Computed values

vdW-DF2 gives Sb substituting for Ge in La2Rh3Ge [P63/mmc] (1 in 6) a density of states within about 0.4 eV of the Fermi level of 0.685 states/eV per atom. DFT (PBEsol) gives the (101) surface of Ir₄Cu [I4/m] (9.6 Å slab) a work function of 4.95 eV. RS-DDH predicts that Cr substituting for Ni in 2H-BaNiO3 [P63/mmc] (1 in 6) has a theoretical widest gap near the Fermi level of 2.823 eV, a theoretical gap between filled and empty levels of 2.823 eV, a net spin moment of the cell of 2 μB and a largest spin moment on one atom of 1.893 μB. HSE06 hybrid DFT predicts that a neutral cobalt antisite on the molybdenum site in TaMoCo₅Al [Amm2] (32-atom host supercell) (remark: doubtful: the cells may be in different spin or electronic states, so their differences needn't come from the stated change) has a density of states within about 0.4 eV of the Fermi level of 0.380 states/eV per atom, a spin polarisation near the Fermi level of 10.82 % and a net spin moment of the cell of 31.82 μB. HSE06 hybrid DFT predicts that the (110) surface of ScZrZn₂ [P4/mmm] (4.6 Å slab) has a work function of 3.60 eV. DFT (PBEsol) gives the (001) surface of Cr2Pd6Ni [Fmmm] (11.6 Å film) (remark: not the ground state) a density of states within about 0.2 eV of the Fermi level of 1.346 states/eV per atom, a spin polarisation near the Fermi level of 68.90 % and a largest spin moment on one atom of 2.932 μB. r2SCAN meta-GGA predicts that the (11-20) surface of Co₅Cu [P-6m2] (6.2 Å slab) has a net magnetic moment of 1.56 μB/atom. HSE06 hybrid DFT gives the (11-20) surface of Y2C electride [R-3m] (7.1 Å film) a work function of 2.79 eV. In experiments on Y2C (R-3m), the work function is 2.9 eV (polycrystal, photoelectron spectroscopy). rMS-RPBEl gives a neutral Ge vacancy (site 2 of 5) in Ge5Si11 [P3m1] (64-atom cell, Si-rich) (remark: doubtful: it includes the strain energy of another functional's geometry) a formation energy of 2.75 eV. MACE-MPA-0 (machine-learned potential) predicts that Ti6Pb2O [P-3m1] has an elastic constant C44 of 45.81 GPa, a Poisson's ratio (Hill average) of 0.335, a longitudinal speed of sound in a polycrystal of 4.804 km/s, a transverse speed of sound in a polycrystal of 2.395 km/s and an elastic Debye temperature of 313.0 K. v2-sregTM predicts that a sheet of Hf2TaSe6 [R-3] (2 layers) has a work function of 5.02 eV. HSE06 hybrid DFT predicts that In substituting for Sn in Na2ZnSn2S6 [Fdd2] (1 in 8) has a theoretical widest gap near the Fermi level of 1.614 eV, a theoretical gap between filled and empty levels of 0.898 eV, a net spin moment of the cell of 1 μB and a largest spin moment on one atom of 0.583 μB. When undoped Na2ZnSn2S6 (orthorhombic, Fdd2) is measured, the band gap is 2.71 eV.